Compound  Symmetry  Case  Method  Remark  Result  experimental value
Ti3Se4  C2/m  +1.5% uniaxial strain along [001]  GGA-PBEsol  -  electronic density of states near the Fermi level (within about 0.2 eV) 0.805 states/eV per atom; highest spin magnetic moment among all atomic sites 0.000 μ_B; energy difference ΔE with respect to the unstrained lattice 0.837 meV per atom; tension-positive uniaxial stress 1.163 GPa  -
MnNiV₂O₇  C2  ε_[001] = -4.5%, uniaxial  r2SCAN+rVV10  not the ground state  highest spin magnetic moment among all atomic sites 4.190 μ_B  -
A-type yttria  P3̄m1  ε_[11̄00] = -3.6%, uniaxial  r²SCAN  -  atomic volume 14 Å3/atom  unstrained Y2O3 (Ia-3): volume = 14.89 Å³/atom (diffraction)
Ca₃Cu₇MgZn  R3̄m  R3̄m ordering, 0% unlike pairs  PET-OMat-S (machine-learned potential)  -  atomic volume 17 Å3/atom  -
WRu₅Al₄  P4/mmm  under an applied pressure of 5 GPa  r²SCAN  -  electronic density of states near the Fermi level (within about 0.2 eV) 0.686 states/eV per atom  -
Ca₂Nb₂SnGe  Cmcm  ε_[010] = +0.5%, uniaxial  r²SCAN  -  lattice constant a 5.829 angstrom; b 16.69 angstrom; cell parameter along the c axis 5.822 angstrom; density ρ 5.363 g/cc; mean nearest-neighbour (NN) spacing 2.902 angstrom; minimum first-shell coordination distance d_min of Sn 2.930 angstrom  -
Ti₂Ta₂Ru₂Co₃Ni₃  Cm  -  r²SCAN  -  theoretical energy band gap 0.0 eV  -
Ga₂Al₂AsSb₃  Fmm2  Aem2 ordered phase  PET-OMAD-S (machine-learned potential)  -  E_f -0.2 eV per atom  -
Co₂PtNi  P4/mmm  -2.4% biaxial (001) strain at constant perpendicular cell length  PBEsol+SOC  -  electronic density of states near the Fermi level (within about 0.2 eV) 1.004 states/eV per atom; highest spin magnetic moment among all atomic sites 1.685 μ_B; maximum absolute site-resolved orbital moment m_orb 0.083 μ_B  -
Sn6H16O4P2  P-1  -  r2SCAN+D3(BJ)  -  theoretical energy band gap 2.8 eV  -
TaSi₃C₂Ge₂  P4̄m2  -  vdW-DF2  doubtful  electronic density of states near the Fermi level (within about 0.2 eV) 0.397 states/eV per atom  -
InAl₃N₃Sb  P3m1  -  HSE  -  theoretical energy band gap 0.0 eV  -
Ac₂CrAlO₆  P4/mmm  -  r2SCAN+rVV10  not the ground state  net spin moment 0.3 μB/atom  -
NaCl3  R-3m  +1% uniaxial strain along [1-100], other dimensions held  vdW-DF-cx  doubtful  hole effective mass (harmonic mean over directions) 2.542 mₑ  -
CdZn₄S₂Te₃  Cm  -  HSE  -  theoretical energy band gap 1.9 eV  -
Co3Si  Pm-3m  spins ferromagnetic  r²SCAN  -  net spin moment 1.1 μB/atom  -
WMo₂Se₆  P6̄m2  -1.5% equibiaxial strain in (0001)  rev-vdW-DF2  -  atomic volume 21 Å3/atom  -
MoCo₄Pt  F4̄3m  -  LDA  -  net spin moment 0.4 μB/atom  -
Fe₃Co₂Ni₇  C2  -  r²SCAN  -  electronic density of states near the Fermi level (within about 0.4 eV) 0.568 states/eV per atom; degree of spin polarisation around EF -50.35 %; highest spin magnetic moment among all atomic sites 3.105 μ_B  -
Cs₂BaIrO₄  I4̄m2  -  r²SCAN  not the ground state  highest spin magnetic moment among all atomic sites 1.675 μ_B  -
BaSrRhH₅  Imm2  -  r²SCAN  -  theoretical direct band gap 0.843 eV  -
Pt₅NiAu₄  P4/mmm  -  PET-OMat-S (machine-learned potential)  -  lowest zone-center optical phonon frequency (negative if imaginary) 22.35 1/cm  -
MgNbRh₂  Fm3̄m  -  HISS  -  electronic density of states near the Fermi level (within about 0.2 eV) 0.567 states/eV per atom; average Fermi velocity 3.851 10⁵ m/s; C11 113.9 GPa; C12 253.5 GPa; C44 85.73 GPa  -
ScRh2NiB  P4/mmm  -  GGA-PBEsol  -  E_f -0.7 eV per atom  -